Simulation summary

* ordered In1.5Al1.5N2P (space group P3m1, No. 156), under an applied pressure of 3 GPa: DFT (PBE) average volume per atom 16 Å³/atom
* In2GaAs3 (space group I-4m2): PET-OMat-S (machine-learned potential) single-crystal elastic constant C44 36.13 GPa, ν (Hill average) 0.273, empirical-model Hv 4.159 GPa, polycrystalline longitudinal sound velocity 4.103 km/s, aggregate shear-wave velocity VS 2.292 km/s, ΘD (elastic) 251.2 K
* ordered Cd0.5Hg0.5S (space group P3m1, No. 156), -0.75% (0001) biaxial strain: PET-OMAD-S (machine-learned potential) average volume per atom 25 Å³/atom
* perovskite-type NbRbO3 (space group Amm2, No. 38): DFT (PBE) average volume per atom 15 Å³/atom [measured: volume = 13.63 Å³/atom (300 K, diffraction)]
* Ta5TiC3N3 (space group Imm2): DFT (PBEsol) density 12.35 g/cm³, mean nearest-neighbour distance 2.088 Å, cell parameter a 5.843 Å, lattice constant b 9.070 Å, c 5.229 Å, ⟨d⟩ from the Ti site to its 3 NNs 2.073 Å
* ZrNbSi2O8 (space group I-4m2, No. 119): rSCAN (remark: doubtful: it includes the strain energy of another functional's geometry) formation energy -3.1 eV atom⁻¹
* AgBaAs (space group P63/mmc, No. 194): MACE-MPA-0 (machine-learned potential) average volume per atom 28 Å³/atom [measured: volume = 27.32 Å³/atom (diffraction)]
* ordered Zr0.25Ti0.75N (space group R-3m, No. 166): DFT (PBE) average volume per atom 10 Å³/atom
* ordered Sb2Se1.5Te1.5, sheet, in-plane strain: +1.5%, biaxial: PBE+D3(BJ) directionally averaged hole effective mass (harmonic mean) 1.091 m_0, strain energy Es 3.541 meV atom⁻¹, mean in-plane 2D stress (positive = tensile) 1.244 N/m
* SnCuNi2 (space group P3m1, No. 156), -1.5% (0001) biaxial strain: MACE-MPA-0 (machine-learned potential) average volume per atom 13 Å³/atom [measured: unstrained SnCuNi2 (Fm-3m): volume = 13.05 Å³/atom (diffraction)]
* Sn2Au3Ni3 (space group R-3m, No. 166): MACE-MPA-0 (machine-learned potential) average volume per atom 17 Å³/atom
* AlScO3 (space group R-3c, No. 167), under an applied pressure of 10 GPa: DFT (PBEsol) average volume per atom 9 Å³/atom [measured: AlScO3 (Pnma) at ambient pressure: volume = 9.30 Å³/atom (293 K, diffraction)]
* InAlO3 (space group Pm-3m): revPBE average volume per atom 10 Å³/atom
* W3MoS2Se6 (space group Pm), +4.5% uniaxial strain along [010]: PBE+D3(BJ) computed band gap 0.7 eV
* ordered SnMoS0.5Se3.5 (space group P3m1, No. 156): r2SCAN+rVV10 N(E) within ~0.4 eV of EF 0.399 states/eV per atom
* Ti3Co3GeSi2 (space group P-62m): DFT (PBE) net magnetic moment μ 0.0 μB per atom
* Mg2Si (space group Fm-3m, No. 225): DFT (PBEsol) Voigt–Reuss–Hill shear modulus 46.16 GPa, Young's modulus (Voigt–Reuss–Hill average) 108.8 GPa, single-crystal elastic constant C11 119.0 GPa, single-crystal elastic constant C12 24.91 GPa, single-crystal elastic constant C44 45.58 GPa, ν (Hill average) 0.178 [measured: shear modulus = 47.6 GPa (Voigt average from measured stiffnesses), Young's modulus = 120 GPa (antifluorite), C11 = 121 GPa (300 K), C12 = 22 GPa (single crystal, 298 K, adiabatic), C44 = 46.4 GPa, Poisson's ratio = 0.18]
* CdI2-type HfSe2, +0.8% (0001) biaxial strain: optB88-vdW strain energy Es 1.458 meV atom⁻¹, direction-averaged in-plane stress σip (positive for tension) 1.137 GPa
* Ni7Au (space group Fm-3m), on the lattice of CuNi7: DFT (PBEsol) mean nearest-neighbour distance 2.456 Å, ⟨d⟩ from the Au site to its 12 NNs 2.456 Å
* ordered PbZr0.5Ti0.5O3 (space group Pmm2, No. 25), space group Pmm2 prior to optimization: DFT (PBE) formation energy -2.4 eV atom⁻¹
* AlMn (space group P4/mmm, No. 123): DFT (PBEsol) N(E) within ~0.2 eV of EF 0.545 states/eV per atom, mean carrier speed at the Fermi energy 4.657 10⁵ m/s, near-EF spin polarization -40.43 %, largest local magnetic moment (spin contribution) 2.198 μ_B, Drude plasma energy ħω_p averaged over directions 5.466 eV, in-plane Drude plasma frequency 4.808 eV [measured: AlMn (τ, P4/mmm): ordered moment = 1.94 μB (for Mn)]
* Ge8S2Se5Te (space group Pm), -1% uniaxial strain along [100]: rev-vdW-DF2 largest Te–ligand distance in the first coordination shell 2.789 Å, mean transverse normal strain 0.325 %
* In3SbS3 (space group R3c): PET-OMAD-S (machine-learned potential) B0 45 GPa
* LuMg2 (space group P63/mmc, No. 194): WC min. optical phonon freq. at Γ (imag. as negative) 33.73 1/cm
* marcasite-type OsSb2: DFT (PBE) computed band gap 0.3 eV [measured: band gap = 0.2 eV]
* Pd (space group Fm-3m): DFT (PBEsol) single-crystal elastic constant C44 78.87 GPa [measured: C44 = 71.7 GPa (single crystal)]
* ordered WReS1.5Se2.5 (space group P3m1, No. 156): optB88-vdW N(E) within ~0.4 eV of EF 0.501 states/eV per atom
* TiMoSeS (space group P3m1), -1.5% uniaxial strain along [11-20]: DFT-LDA N(E) within ~0.2 eV of EF 0.650 states/eV per atom, mean carrier speed at the Fermi energy 3.963 10⁵ m/s, strain energy Es 2.122 meV atom⁻¹, uniaxial stress (+ tensile, − compressive) -3.066 GPa
* Co2Mn2N (space group P4/mmm, No. 123): DFT (r2SCAN) (remark: doubtful: it includes the strain energy of another functional's geometry) formation energy -0.1 eV atom⁻¹
* Ga4AsN3 (space group P-43m): DFT (PBEsol) Voigt–Reuss–Hill shear modulus 72.36 GPa, Young's modulus (Voigt–Reuss–Hill average) 184.5 GPa, single-crystal elastic constant C11 200.9 GPa, single-crystal elastic constant C12 104.7 GPa, single-crystal elastic constant C44 95.14 GPa
* PbGe (space group F-43m, No. 216), same cell size and shape as SnGe: LAK computed band gap 0.0 eV
* 24R-SiC, under +3.6% shear between [0001] and [1-100]: GFN1-xTB (tight binding) effective mass of electrons 0.63 m_0 [measured: unstrained SiC (phase not stated): electron mass = 0.6 m_e]